{"formula": "orthorhombic K2PdH3Br", "sg": "Amm2", "xc": "DFT (r2SCAN)", "mean atomic volume [Å³/atom]": 19.1}
{"formula": "Cs2Pd3S4", "sg": "Fmmm", "lab value": "Cs2Pd3S4 (C2/m): volume = 25.94 Å³/atom (diffraction)", "xc": "DFT (r2SCAN)", "mean atomic volume [Å³/atom]": 27.0}
{"formula": "orthorhombic Fr2TeS2", "sg": "Cmc2_1", "xc": "DFT (r2SCAN)", "mean atomic volume [Å³/atom]": 39.2}
{"formula": "WMo2Cr", "sg": "F-43m", "xc": "DFT (r2SCAN)", "mean atomic volume [Å³/atom]": 14.8}
{"formula": "triclinic ordered AlTeBr0.5I0.5", "sg": "P1", "xc": "HSE06+D3", "mean atomic volume [Å³/atom]": 37.6}
{"formula": "rhombohedral ordered Fe2Se1.5S1.5", "sg": "R32", "xc": "DFT (PBEsol)", "mean atomic volume [Å³/atom]": 14.5}
{"formula": "trigonal Li14Cu2O9", "sg": "P-3", "xc": "DFT (PBEsol)", "mean atomic volume [Å³/atom]": 8.9}
{"formula": "Sr3Au2SnPb3", "sg": "Cm", "xc": "DFT (r2SCAN)", "mean atomic volume [Å³/atom]": 30.3}
{"formula": "orthorhombic ordered In0.8Ga0.2Te", "sg": "Immm", "xc": "PET-MAD-S 1.6 (machine-learned potential)", "mean atomic volume [Å³/atom]": 29.4}
{"formula": "rhombohedral ZnHfO3", "sg": "R3c", "xc": "hybrid DFT (HSE06)", "mean atomic volume [Å³/atom]": 11.5}
{"formula": "monoclinic PtNi3Si4", "sg": "P2_1/m", "xc": "DFT (r2SCAN)", "mean atomic volume [Å³/atom]": 12.7}
{"formula": "tetragonal TiPdNiAu", "sg": "I-4m2", "xc": "DFT (r2SCAN)", "mean atomic volume [Å³/atom]": 14.4}
{"formula": "K2NiF4-type Ca2GeO4", "sg": "I4/mmm", "lab value": "Ca2GeO4 (Pnma): volume = 14.46 Å³/atom (295 K, diffraction)", "xc": "DFT (PBEsol)", "remark": "doubtful: it relaxed to a cell whose proportions differ from the given one's by over 8%", "mean atomic volume [Å³/atom]": 11.6}
{"formula": "orthorhombic KAlSeTe", "sg": "I2_12_12_1", "xc": "DFT (r2SCAN)", "mean atomic volume [Å³/atom]": 32.7}
{"formula": "hexagonal HfAuIn", "sg": "P-6m2", "xc": "DFT (r2SCAN)", "mean atomic volume [Å³/atom]": 19.9}
{"formula": "rhombohedral BaCu", "sg": "R-3m", "xc": "SevenNet-l3i5 (machine-learned potential)", "mean atomic volume [Å³/atom]": 36.4}
{"formula": "tetragonal ordered HfZrMo0.5W0.5Ir", "sg": "P-4m2", "xc": "hybrid DFT (HSE06)", "mean atomic volume [Å³/atom]": 17.6}
{"formula": "rhombohedral NbMo6", "sg": "R-3", "xc": "DFT (PBEsol)", "mean atomic volume [Å³/atom]": 15.6}
{"formula": "tetragonal ordered Cs0.5Li0.5Cl", "sg": "P4/nmm", "xc": "DFT (PBEsol)", "mean atomic volume [Å³/atom]": 27.4}
{"formula": "orthorhombic Zr2Sc4CoBi2", "sg": "Amm2", "xc": "r2SCAN+rVV10", "mean atomic volume [Å³/atom]": 22.0}
{"formula": "trigonal Co2NiCu3", "sg": "P3m1", "xc": "SevenNet-0 (machine-learned potential)", "mean atomic volume [Å³/atom]": 11.3}
{"formula": "La3CoAl3Si2", "sg": "P-62m", "xc": "DFT (PBEsol)", "mean atomic volume [Å³/atom]": 20.8}
{"formula": "Cu3Au-type Pt3In", "lab value": "volume = 15.86 Å³/atom (diffraction)", "xc": "DFT (r2SCAN)", "mean atomic volume [Å³/atom]": 16.2}
{"formula": "TaAg5Pt3", "sg": "Imm2", "xc": "EAM (force field)", "mean atomic volume [Å³/atom]": 16.1}